DFT results

| compound | space group | case | experiment | functional | remark | result |
|---|---|---|---|---|---|---|
| cubic potassium hexachlorotantalate(IV) | Fm-3m, no. 225 | - | volume = 27.72 Å³/atom (293 K, diffraction) | PET-OMAD-S (machine-learned potential) | - | cell volume per atom 26.0 Å³ per atom |
| trigonal ordered AlP0.5As0.5 | P3m1, no. 156 | uniaxial [0001] strain of -2% | - | PBEsol | without LO-TO splitting | top zone-centre optical mode 424 cm^-1 |
| trigonal Al1 In1 N3 Y1 | P3m1, no. 156 | -3% biaxial strain parallel to (0001) | - | PBEsol | - | cell volume per atom 11.2 Å³ per atom |
| Sn5Si7 | P3m1 | -1.6% biaxial strain in the (10-10) plane | - | PBE | - | cell volume per atom 26.0 Å³ per atom |
| tetragonal ordered Sn0.1Si0.4Ge0.5 | I-4, no. 82 | uniaxial [001] strain of +0.8% | - | r2SCAN | - | orientationally averaged effective hole mass (harmonic average) 0.145 m_e; E_strained − E_unstrained 0.456 meV atom⁻¹; σ (uniaxial, tension positive) 0.883 GPa |
| trigonal magnesium tin nitride | P3m1, no. 156 | - | - | PET-MAD-S 1.6 (machine-learned potential) | without LO-TO splitting | top zone-centre optical mode 685 cm^-1 |
| rhombohedral ordered Sc0.75In0.25N | R-3m, no. 166 | - | - | PBE | - | orientationally averaged effective hole mass (harmonic average) 0.403 m_e; Hill shear modulus 123.1 GPa; Young's modulus E in the Hill approximation 303.6 GPa; elastic constant C11 382.6 GPa; elastic constant C12 102.1 GPa |
| platinum | - | - | bulk modulus = 278 GPa (compressibility) | PBEsol | - | bulk modulus 291 GPa |
| Cs4BaBr6 | R-3c | +2.4% uniaxial strain along [11-20] | - | PET-MAD-S 1.6 (machine-learned potential) | - | E_strained − E_unstrained 0.761 meV atom⁻¹; σ (uniaxial, tension positive) 0.242 GPa |
| cinnabar mercuric telluride | - | 0.5 GPa | HgTe (F-43m) at ambient pressure: volume = 33.70 Å³/atom (diffraction) | WC | - | cell volume per atom 29.5 Å³ per atom |
| tetragonal ordered Sr0.5Ca0.5TiO3 | P4/mmm, no. 123 | 8 GPa | - | PBEsol+D3(BJ)-ATM | - | computed VBM–CBM gap 1.92 eV |
| Pt1 Se2 Te2 Ti1 | - | 2D sheet | - | LDA | - | density of electronic states g(E) within roughly 0.2 eV on either side of the Fermi level 0.303 states/eV per atom |